Calculated properties

formula, space group, system, theory, remark, result, measured
Rb2MoOCl5, "I4mm, #107", at the lattice parameters of Cs2MoOCl5, DFT-r2SCAN, -, largest atomic spin magnetic moment 0.879 μB, -
molybdenum trifluoride, "Pm-3m, #221", -, r2SCAN+SOC, -, largest atomic spin magnetic moment 2.592 μB; maximum absolute local orbital moment 0.076 μB, "MoF3 (distorted ReO3 type, R-3c): ordered moment 3 μB (for Mo)"
Mg3MnO4, Cmmm, -, LDA+U, -, largest atomic spin magnetic moment 4.558 μB, -
MnGe4S5, "I4, #79", opposite spins on successive (110) layers, DFT-r2SCAN, -, largest atomic spin magnetic moment 4.246 μB, -
CsCrS2O8, "P-3, #147", -, PBEsol+U+SOC, -, largest atomic spin magnetic moment 2.928 μB; maximum absolute local orbital moment 0.040 μB, -
cobalt metagermanate, "R32, #155", ferromagnetic order, LDA+U, -, largest atomic spin magnetic moment 2.612 μB, "CoGeO3 (C2/c): ordered moment 2.86 μB (single crystal, for Co, 3 K, single-crystal neutron diffraction)"
ZrMnO4, "P2_1/c, #14", at 3 GPa, DFT-r2SCAN, -, largest atomic spin magnetic moment 2.780 μB, -
Hf2VS6, "R-3, #148", "under biaxial strain of +3% in the (0001) plane, other dimensions fixed", HSE06+D3(BJ), -, largest atomic spin magnetic moment 1.118 μB, -
NaTi2Cl6, "P-31m, #162", -, TASK, -, largest atomic spin magnetic moment 1.335 μB, -
PbMnWO6, "P312, #149", up-up-down-down spin configuration, DFT-HSE06, -, largest atomic spin magnetic moment 2.949 μB, -
LiLu2RuO6, "C2/m, #12", -, DFT-HSE06, -, largest atomic spin magnetic moment 2.170 μB, -
A-type terbium(III) oxide, -, -, DFT-HSE06, -, largest atomic spin magnetic moment 5.886 μB, -
CsNpAgS3, "Cmcm, #63", "under biaxial strain of +3.6% in the (001) plane, other dimensions fixed", DFT-r2SCAN, -, largest atomic spin magnetic moment 3.188 μB, -
LaCrC2, "Amm2, #38", parallel spin alignment, AM05, -, largest atomic spin magnetic moment 1.071 μB, -
Li2InNiF8, "Cmmm, #65", at 3 GPa, HSE12, -, largest atomic spin magnetic moment 0.913 μB, -
RbPrSe2, R-3m, -, DFT-HSE06, "doubtful: the run may have ended in a false, metastable or unconverged electronic or spin state", largest atomic spin magnetic moment 1.991 μB, -
SrFeSb2O6, "R3, #146", -, AK13, -, largest atomic spin magnetic moment 3.702 μB, -
AgInMnTe2, "I-4m2, #119", -, DFT-PBEsol, -, largest atomic spin magnetic moment 3.877 μB, -
Rb3ErV2O8, "P-3m1, #164", +1.2% biaxial strain parallel to (11-20), DFT-r2SCAN, not the ground state, largest atomic spin magnetic moment 2.927 μB, -
Cs3TiF6, "I4/mmm, #139", -, DFT-HSE06, -, largest atomic spin magnetic moment 0.907 μB, -
plutonium(III) oxysulfide, "P-3m1, #164", "under uniaxial strain of +2.4% in the [0001] direction, other dimensions fixed", WC, -, largest atomic spin magnetic moment 4.594 μB, -
NaCo3O2F6, "P2_1/c, #14", -, DFT-r2SCAN, -, largest atomic spin magnetic moment 3.080 μB, -
WCr2PtP, "P4/mmm, #123", -, HSE03, -, largest atomic spin magnetic moment 3.280 μB, -
AgTlMnTe2, "F222, #22", at 1 GPa, DFT-PBEsol, -, largest atomic spin magnetic moment 3.873 μB, -